β-copper(II) pyrophosphate by PBEsol+D3(BJ) → calculated E_gap 0.00 eV
1T-hafnium diselenide by GW (G₀W₀@PBE) → calculated E_gap 1.21 eV; vs expt.: band gap = 1.0 eV (295 K, scanning tunnelling spectroscopy)
Ge2Sb2SeTe4 (#8) by HSE06@PBE → calculated E_gap 0.44 eV; vs expt.: Ge2Sb2SeTe4 (alloy, R-3m): band gap = 0.59 eV (film, FTIR reflectance and ellipsometry)
ZnGeO2 (#129) by r2SCAN → calculated E_gap 0.00 eV
Hf2VC3 (#10) by PBE → calculated E_gap 0.00 eV
SnC2O6 (C2), +0.75% shear strain between [001] and [010] by PBEsol → calculated E_gap 2.68 eV
delafossite silver aluminate (#166), uniaxial [0001] strain of -2.4% by PBEsol → calculated E_gap 1.76 eV; vs expt.: unstrained AgAlO2 (3-layer polytype, R-3m): band gap = 3.2 eV (powder, diffuse reflectance)
Ga4AsSb3 (Cm), at 2 GPa by PBEsol → calculated E_gap 0.00 eV; vs expt.: GaAs0.25Sb0.75 (alloy, F-43m) at ambient pressure: band gap = 0.68 eV (polycrystal, 300 K, optical)
Li2Mg3As2Te (#123) by PBEsol → calculated E_gap 0.00 eV
Cd4SSeTe2 (#6), (001) in-plane biaxial strain of -2.4% by PBEsol (remark: doubtful: the gap is so narrow that the bands may be crossed or inverted) → calculated E_gap 0.03 eV
SrH2 (Fm-3m) by PBE → calculated E_gap 0.87 eV
CdZnTe2 (#115) by PBE0 → calculated E_gap 2.38 eV
Fe5NiO8 (R-3m), +0.5% biaxial strain in the (0001) plane by PBE (remark: not the ground state) → calculated E_gap 0.00 eV
Zn2SeTe (#156) by PBE → calculated E_gap 0.57 eV; vs expt.: ZnSe0.5Te0.5 (alloy, F-43m): band gap = 2.12 eV
FeCr3C4 (#47) by r2SCAN → calculated E_gap 0.00 eV
Co2PdNiGe4 (#6), uniaxial [010] strain of +1% by PBEsol → calculated E_gap 0.00 eV
KNaLi2Se2 (#99), (001) in-plane biaxial strain of -1% by GW (G₀W₀@PBE) → calculated E_gap 3.64 eV
AuBiNH (#160), same cell size and shape as AgBiNH by LDA (remark: doubtful: the gap is so narrow that the bands may be crossed or inverted) → calculated E_gap 0.11 eV
Al3GaAs4 (#215) by HSE06 → calculated E_gap 1.86 eV; vs expt.: Ga0.25Al0.75As (alloy, F-43m): band gap = 2.0 eV (300 K, indirect, Schottky barrier photoresponse)
BaTiO3 (P4mm), on the lattice of PbTiO3 by optB88-vdW → calculated E_gap 1.79 eV; vs expt.: unstrained BaTiO3 (tetragonal, P4mm): band gap = 3.3 eV
Li4PCl (#166), ε_biax = +2% in the (0001) plane, all other strains zero by r2SCAN0 → calculated E_gap 2.41 eV
BaAl2ZrO6 (R32) by PBEsol → calculated E_gap 3.00 eV
MgCdS2 (P3m1) by PBE → calculated E_gap 1.92 eV
SnWO5 (#26), (100) in-plane biaxial strain of +3% by PBEsol → calculated E_gap 1.95 eV
WMoO6 (#85), uniaxial [100] strain of -2.25% by PBE → calculated E_gap 0.85 eV
SnSiO4 (#3) by HSE06 → calculated E_gap 4.58 eV
Fe4PtNi5 (#10), (100) in-plane biaxial strain of -3% by PBE → calculated E_gap 0.00 eV
hafnium carbide (#194) by LDA → calculated E_gap 0.00 eV
Hf3S4Se2 (#156) by revPBE → calculated E_gap 0.56 eV
Pb3Se2Te (C2/m), +2% biaxial strain in the (001) plane, other dimensions held by RPBE → calculated E_gap 0.41 eV
GeSi9 (I-4m2) by LDA → calculated E_gap 0.43 eV
YSc2InN4 (#139), strained +6.75% in shear between [110] and [001] by HSEsol → calculated E_gap 1.53 eV